PET-OMAD-S+D3(BJ) (machine-learned potential) run on Sc3Ga2N5 (C2/m) finished: ΔEf = -1.42 eV per atom
PBE run on Ga3Al2As5 (Cm), Si substituting for As (site 4 of 5), 1 in 15 finished: cell length a = 7.051 Å, unit-cell parameter b = 4.075 Å, c lattice constant = 16.72 Å, average nearest-neighbor distance at the 4-coordinate dopant site = 2.435 Å, change in average atomic volume = -0.124 %
HSE06@PBE run on Al2PAs(11-20) (R3m, no. 160), film 5.9 angstroms in thickness finished: conduction band minimum below the vacuum level = 4.81 eV
rVV10 run on ScGe2SbTe5 (P3m1, no. 156), aluminum atom occupying a germanium lattice site (site 2 of 2), substituted fraction x = 1/8 finished: cell length a = 4.275 Å, c lattice constant = 17.27 Å, average nearest-neighbor distance at the 6-coordinate dopant site = 2.985 Å, change in average atomic volume = -0.498 %
PBE run on gamma′-Fe4C (Pm-3m, no. 221) finished: V/N = 10.7 Å^3/atom
r2SCAN run on Y2Lu2S3O3 (C2, no. 5) finished: density = 5.594 g cm⁻³, nearest-neighbor distance averaged over all atoms = 2.280 Å, cell length a = 10.98 Å, unit-cell parameter b = 6.279 Å, c lattice constant = 7.068 Å, ∠(a, c) of the conventional cell = 125.0 deg
HSE06 run on 2H-MoS2 (P63/mmc), neutral S vacancy, 24-atom cell finished: theoretical largest eigenvalue gap in the neighborhood of the Fermi level = 0.677 eV, theoretical highest occupied to lowest unoccupied eigenvalue gap = 0.677 eV
revPBE+D3(BJ) run on Al2BN3, sheet finished: ΔEf = -0.73 eV per atom
r2SCAN run on MoSSe (Cm), P substituting for S (site 4 of 4), 1 in 8 (remark: doubtful: it includes the strain energy of another functional's geometry) finished: ΔE_sub = 1.70 eV
r2SCAN run on Pt3Zn3Al2 (Pm), Pb substituting for Al (12-fold site), 1 in 8 finished: ΔE_sub = 2.89 eV
SevenNet-0 (machine-learned potential) run on WReB (Fmmm) finished: ΔEf = -0.31 eV per atom
PBEsol run on CoPd2Ni(110) (Pmmm, no. 47), film 6.4 angstroms in thickness finished: density of electronic states g(E) within roughly 0.2 eV on either side of the Fermi level = 1.417 states/eV per atom, spin polarisation in the vicinity of the Fermi level = -75.81 %
PBE run on CdZnSn2O6 (R3, no. 146) finished: theoretical largest eigenvalue gap in the neighborhood of the Fermi level = 1.337 eV, theoretical highest occupied to lowest unoccupied eigenvalue gap = 1.337 eV
HSE06@PBE run on Mg3Cd3S5Se (P3m1, no. 156) finished: theoretical largest eigenvalue gap in the neighborhood of the Fermi level = 1.510 eV, theoretical highest occupied to lowest unoccupied eigenvalue gap = 1.510 eV
PBEsol run on SnSi2 (F222, no. 22), phosphorus atom occupying a silicon lattice site (next to 4 Si), (110)-oriented, in-plane biaxial strain of +1.6%, 1 of 20 sites doped finished: theoretical highest occupied to lowest unoccupied eigenvalue gap = 0.000 eV
LDA run on ZrO2 (P42/nmc), (101) surface, 11.8 Å film finished: conduction band minimum below the vacuum level = 3.43 eV; vs expt.: ZrO2 (phase not stated): electron affinity 2.4 eV
SevenNet-l3i5 (machine-learned potential) run on W4NbMoC6 (Cm, no. 8) finished: polycrystalline shear modulus in the Voigt-Reuss-Hill approximation = 170.2 GPa, aggregate Young's modulus Y (VRH) = 437.9 GPa, highest Γ-point phonon frequency of the simulation cell = 712.4 1/cm, mixing enthalpy with respect to Cm W2MoC3 and Cm W2NbC3 = -3.636 meV per atom, Hill-averaged Poisson ratio = 0.287, longitudinal acoustic velocity (polycrystalline average) = 6.640 km s⁻¹
PBE+D3(BJ) run on ZrTe2 (C2/m, no. 12) finished: density of electronic states g(E) within roughly 0.4 eV on either side of the Fermi level = 0.347 states/eV per atom, Drude ħω_p (rms average over x, y and z) = 3.093 eV, ρ0λ averaged over transport directions = 29.38 10⁻¹⁶ Ω m²
revPBE+D3(BJ) run on CaZn2As2(10-11) (P-3m1, no. 164), film 9.7 angstroms in thickness finished: conduction band minimum below the vacuum level = 3.44 eV
SevenNet-0 (machine-learned potential) run on SiSn(11-20) (P3m1, no. 156), film thickness: 8.5 Å, termination: H finished: excess energy per unit surface area vs. the bulk and free H2 molecules = 0.063 J/m2
MACE-MPA-0 (machine-learned potential) run on β-Sn3N4 (P63/m) finished: C44 = 27.87 GPa, Hill-averaged Poisson ratio = 0.370, calculated Vickers hardness (empirical relation) = 5.521 GPa, longitudinal acoustic velocity (polycrystalline average) = 5.561 km s⁻¹, polycrystalline transverse sound velocity = 2.527 km s⁻¹, Debye temperature derived from elastic moduli = 329.4 K; vs expt.: Sn3N4 (γ, spinel, Fd-3m): Vickers hardness 11 GPa
LDA run on PbGe7 (Pmm2, no. 25) finished: density of electronic states g(E) within roughly 0.4 eV on either side of the Fermi level = 0.076 states/eV per atom
LDA run on HfTi6N7 (I4/mmm) finished: density of electronic states g(E) within roughly 0.4 eV on either side of the Fermi level = 0.419 states/eV per atom
LDA run on HfSeS (C2/m, no. 12) (remark: doubtful: it includes the strain energy of another functional's geometry) finished: mixing enthalpy with respect to P-3m1 HfS2 and P-3m1 HfSe2 = -0.471 meV per atom
AM05 run on Hf3ZrN4 (Pm-3m, no. 221), carbon atom occupying a nitrogen lattice site (next to 4 Hf and 2 Zr), substituted fraction x = 1/16 finished: density of electronic states g(E) within roughly 0.4 eV on either side of the Fermi level = 0.289 states/eV per atom
PET-MAD-S 1.6 (machine-learned potential) run on TaNb5P6 (Imm2, no. 44) finished: ΔEf = -1.09 eV per atom
PBE0@PBE run on BaSrZr2O6 (Imm2, no. 44) finished: theoretical VBM–CBM gap = 6.13 eV
PBE+D3(BJ) run on tetragonal BiOBr (P4/nmm) finished: V/N = 20.9 Å^3/atom; vs expt.: volume 20.64 Å³/atom (diffraction)
PBEsol run on Zr2Co2In (P4/mbm, no. 127), sodium atom occupying a zirconium lattice site, 12.5% Na doping finished: density of electronic states g(E) within roughly 0.4 eV on either side of the Fermi level = 1.049 states/eV per atom
revPBE run on RuIr(100) (C2/m, no. 12), film 13.2 angstroms in thickness finished: E_vac − EF = 5.22 eV
PBE0 run on B2NP (P3m1, no. 156), neutral phosphorus antisite on the boron site (4-fold site), 36-atom supercell (remark: doubtful) finished: M_tot per cell = 0.500 μ_B, max. atomic spin moment ms = 0.058 μ_B
HSE06 run on SnGe3Te4 (Cm), (010) surface, 4.2 Å film finished: ionization potential (IP) = 4.66 eV